DFT results

Task: estimate the G₀W₀@r2SCAN result for tetragonal tantalum beryllium boride TaBeB in I4_1md.
Answer: inelastic lifetime τ of 2 eV electrons in the G0W0 approximation 25.8 fs, hot-electron inelastic mean free path at 2 eV calculated with G0W0 18.5 nm and hot-electron inelastic mean free path at 5 eV calculated with G0W0 2.0 nm

Task: estimate the a learned potential, harmonic, on a structure that the potential relaxed and DFT didn't result for rhombohedral thallium lanthanum oxide TlLaO3 in R-3.
Answer: MLIP-predicted lowest ω_opt(Γ) (< 0 if imaginary) 89 cm^-1, ML-potential frequency of the top Gamma-point phonon excluding the LO shift 553 cm^-1, phonon ω_min over cell-doubling q (ML potential, < 0 if imaginary) 25 cm^-1, largest imaginary phonon frequency from a machine-learning potential (given as negative, 0 if none) 0 cm^-1, highest phonon frequency from a machine-learned interatomic potential 573 cm^-1 and average phonon frequency from a machine-learning interatomic potential 256 cm^-1

Q: What does HSE06 hybrid DFT give for monoclinic Ba3Al6Si2O16 in C2?
A: The calculated E_g^dir is 6.13 eV and the calculated E_gap with SO coupling is 6.03 eV.

Task: estimate the r2SCAN+rVV10 result for tetragonal In-Sn-Bi compound InSnBi in I4_1md.
Answer: V/N 28.6 Å3/atom

Q: What does r2SCAN meta-GGA give for trigonal Co-Ni compound CoNi2 in P-3m1?
A: The maximum on-site magnetic moment is 1.99 μB, the J_s is 1.21 T, the abs((N_↑ − N_↓)/(N_↑ + N_↓)) at E_F is 72 % and the lowest energy among non-FM spin configurations, referenced to FM is 29 meV per magnetic atom.

Task: estimate the HSE06 hybrid DFT result for MgAgSb in I-4c2.
Answer: calculated E_gap 0.33 eV
In the lab, it shows a band gap of 0.16 eV (estimate from experiment).

Q: What does r2SCAN+rVV10 give for the (101) surface of NF3 in Pnma?
A: The E_vac − E_VBM is 8.84 eV.

Task: estimate the DD-r2SCANH with spin-orbit coupling result for Cs4TeI2 in I4/mmm.
Answer: DD-r2SCANH minimum direct gap minus fundamental gap 0.18 eV

Task: estimate the r2SCAN meta-GGA result for the monoclinic Sc-Zr-Au compound Sc4ZrAu5(3 0 -1) surface in C2/m.
Answer: specific surface energy 1.27 J m-2

Q: What does r2SCAN, quasi-harmonic to first order give for tetragonal calcium aluminum oxide Ca2AlO4 in I4/mmm?
A: The direction-averaged linear expansion coefficient α_L(300 K) computed with the r2SCAN functional is 13.1 ppm/K, the average linear thermal expansion coefficient from 300 to 1000 K calculated with r2SCAN is 14.7 ppm/K, the thermodynamic Gruneisen parameter γ_th at T = 300 K from the r2SCAN meta-GGA is 1.84 and the isochoric temperature derivative of pressure at 300 K from r2SCAN is 5.39 MPa/K.

Q: What does linear response in r2SCAN give for rhombohedral ordered Zr0.75Ti0.25N in R-3m?
A: The dimensionless e-ph coupling constant is 0.83.

Task: estimate the an independent-particle absorption spectrum with spin-orbit coupling (r2SCAN, with HSE06's shift) result for orthorhombic technetium gallium aluminum silicide Tc3GaAl2Si3 in Pmmn (gap: HSE06, wavelength: 1550, thickness: 500).
Answer: calculated energy of the absorption threshold above the fundamental gap, including spin–orbit interaction 0.54 eV, SOC-included refractive index at a wavelength of 1550 nm 4.05 and Δn (1550 nm, with SOC) 0.292

Q: What does RPBE give for orthorhombic palladium germanide Pd8Ge in Cmmm (compare: mixture)?
A: The bandgap computed using the RPBE functional is 0.00 eV.

Q: What does HSE06 hybrid DFT give for hexagonal gold vanadium sulfide AuVS2 in P6_3/mmc?
A: The calculated E_g^dir is 0.34 eV.

Task: estimate the r2SCAN+rVV10 result for TlMg2SbO6 in R3.
Answer: ρ 6.82 g cm⁻³ and decomposition energy ΔE_d (compound minus competing phases) 7 meV per atom

Q: What does r2SCAN meta-GGA give for tetragonal uranium nickel silicide UNi2Si2 in I4/mmm?
A: The incompressibility is 147 GPa.